First-principles data

AlZr2Au3 (P4/mmm, no. 123); PET-OMAD-S (machine-learned potential); compression modulus: 133 GPa
Ti2NbSn (Ama2, no. 40), on the lattice of Ti2VSn; AM05 (remark: doubtful: the average over energy may be far from the value at the Fermi level itself, and can even change the other way); N(E) within ~0.2 eV of E_F: 1.454 states/eV per atom
TiNiGa (P-62m, no. 189), +1% biaxial strain in the (10-10) plane; r²SCAN; c: 3.149 Å; density: 7.082 g/cm^3; average nearest-neighbor distance ⟨d_NN⟩: 2.486 Å; min. Ga–1NN distance: 2.411 Å; d_max from Ga to its first coordination shell: 2.496 Å; out-of-plane strain ε_⊥ for the (10-10) orientation: -0.838 %; vs experimental value: unstrained TiNiGa (P-62m): a = 6.798, c = 3.167 Å (diffraction)
V3Rh5 (Amm2, no. 38); HSE; calculated band gap: 0.0 eV
TaAgAl (I4mm, no. 107); GGA-PBEsol; lowest optical phonon frequency at Γ (imaginary shown as negative): 96.81 1/cm; phonon-limited basal-plane resistivity at 300 K: 23.59 uOhm cm; phonon resistivity ρ_ph parallel to c at T = 300 K: 58.23 uOhm cm; electron-phonon coupling constant λ: 0.573; electron mean free path λ (300 K): 7.233 nm
ZrS2 (zirconium disulfide) (R-3m, no. 166); r²SCAN+rVV10 (remark: without LO-TO splitting); highest phonon wavenumber at q = 0 (without LO–TO splitting): 325 1/cm; vs experimental value: ZrS2 (1T trigonal (phase I), P-3m1): highest zone-centre phonon = 332.7 cm⁻¹ (powder, Raman scattering)
2H delafossite silver aluminate, +2% biaxial strain in the (0001) plane; GGA-PBEsol; average volume per atom: 11 A^3/atom; vs experimental value: unstrained AgAlO2 (P63/mmc): volume = 11.09 Å³/atom (diffraction)
D022 VPd3 (I4/mmm, no. 139), +2% biaxial strain in the (001) plane; GGA-PBEsol; N(E) within ~0.2 eV of E_F: 0.838 states/eV per atom; Fermi-surface average of v_F: 2.834 10⁵ m/s; spin polarisation near the Fermi level: 24.10 %; largest local magnetic moment (spin contribution): 0.387 μB; energy difference ΔE with respect to the unstrained lattice: 9.373 meV per atom; mean biaxial stress (tension positive): 5.165 GPa